Simulation summary

## orthorhombic intermetallic Pt₃Cd₃Ga₂ in Pmm2, uniaxial strain ∥ [001]: +0.8%
DFT-PBE results
remark: doubtful
cell parameter along the c axis: 4.904 angstrom

## tetragonal AuCsI₃, +2.4% isotropic strain within the (100) plane
DFT-PBE results
cell parameter along the c axis: 12.81 angstrom
theoretical density: 5.106 g/cm³
average nearest-neighbor distance ⟨dNN⟩: 2.975 angstrom
shortest I–neighbor distance in the first coordination shell: 2.620 angstrom
distance from iodine to the furthest atom in its first coordination sphere: 2.696 angstrom
out-of-plane strain ε⊥ for the (100) orientation: -1.696 %
lab value: unstrained AuCsI3 (I4/mmm): a = 8.284, c = 12.092 Å (297 K, diffraction)

## tetragonal Ce₂STe in P4/mmm, -0.5% isotropic strain within the (100) plane
DFT-PBEsol results
cell parameter along the c axis: 5.936 angstrom
theoretical density: 6.944 g/cm³
average nearest-neighbor distance ⟨dNN⟩: 2.968 angstrom
shortest S–neighbor distance in the first coordination shell: 2.968 angstrom
distance from sulfur to the furthest atom in its first coordination sphere: 2.977 angstrom
out-of-plane strain ε⊥ for the (100) orientation: 0.387 %

## La2ScAlO6 in R-3, -0.5% uniaxial strain along [1-100]
DFT-PBEsol results
cell parameter along the c axis: 13.46 angstrom
theoretical density: 6.216 g/cm³
average nearest-neighbor distance ⟨dNN⟩: 2.019 angstrom
shortest La–neighbor distance in the first coordination shell: 2.371 angstrom
distance from lanthanum to the furthest atom in its first coordination sphere: 2.489 angstrom
mean ε_trans: 0.266 %

## trigonal BaMgNNa₂O₈P in P3, uniaxial strain ∥ [112̄0]: +2.4%
DFT-PBE results
cell parameter along the c axis: 7.252 angstrom
theoretical density: 3.654 g/cm³
average nearest-neighbor distance ⟨dNN⟩: 1.733 angstrom
shortest N–neighbor distance in the first coordination shell: 1.320 angstrom
distance from nitrogen to the furthest atom in its first coordination sphere: 1.444 angstrom
mean ε_trans: -0.723 %

## trigonal intermetallic PdInSn₂ in P3̄m1, +1.2% isotropic strain within the (101̄0) plane
DFT-PBEsol results
cell parameter along the c axis: 5.487 angstrom
theoretical density: 8.033 g/cm³
average nearest-neighbor distance ⟨dNN⟩: 2.755 angstrom
shortest Pd–neighbor distance in the first coordination shell: 2.744 angstrom
distance from palladium to the furthest atom in its first coordination sphere: 2.783 angstrom
out-of-plane strain ε⊥ for the (101̄0) orientation: -1.536 %

## KLiNb2O6 in R3m
DFT (r2SCAN) results
remark: doubtful
cell parameter along the c axis: 16.25 angstrom

## tetragonal SSeSn₂ in P4/mmm, uniaxial strain ∥ [100]: -1.6%
DFT-PBE results
cell parameter along the c axis: 5.960 angstrom
theoretical density: 5.508 g/cm³
average nearest-neighbor distance ⟨dNN⟩: 2.969 angstrom
shortest Sn–neighbor distance in the first coordination shell: 2.969 angstrom
distance from tin to the furthest atom in its first coordination sphere: 2.980 angstrom
mean ε_trans: 0.524 %

## tetragonal nickel aluminum germanide Ni₉Al₂Ge in P4/mmm, +1.5% isotropic strain within the (100) plane
DFT-PBEsol results
cell parameter along the c axis: 10.73 angstrom
theoretical density: 8.216 g/cm³
average nearest-neighbor distance ⟨dNN⟩: 2.480 angstrom
shortest Ni–neighbor distance in the first coordination shell: 2.479 angstrom
distance from nickel to the furthest atom in its first coordination sphere: 2.535 angstrom
out-of-plane strain ε⊥ for the (100) orientation: -1.923 %

## rhombohedral tin cadmium selenide SnCdSe₂ in R3̄m
DFT-PBEsol results
remark: doubtful
cell parameter along the c axis: 19.76 angstrom

## ZnSiN2 in R3m, +1.5% biaxial strain in the (10-10) plane
DFT-PBEsol results
cell parameter along the c axis: 15.71 angstrom
theoretical density: 4.726 g/cm³
average nearest-neighbor distance ⟨dNN⟩: 1.785 angstrom
shortest N–neighbor distance in the first coordination shell: 1.665 angstrom
distance from nitrogen to the furthest atom in its first coordination sphere: 2.128 angstrom
out-of-plane strain ε⊥ for the (101̄0) orientation: -1.039 %

## HgTe in P3221
DFT-PBE results
cell parameter along the c axis: 10.41 angstrom
theoretical density: 8.085 g/cm³
average nearest-neighbor distance ⟨dNN⟩: 2.745 angstrom
lab value: HgTe (F-43m): density 8.17 g/cm³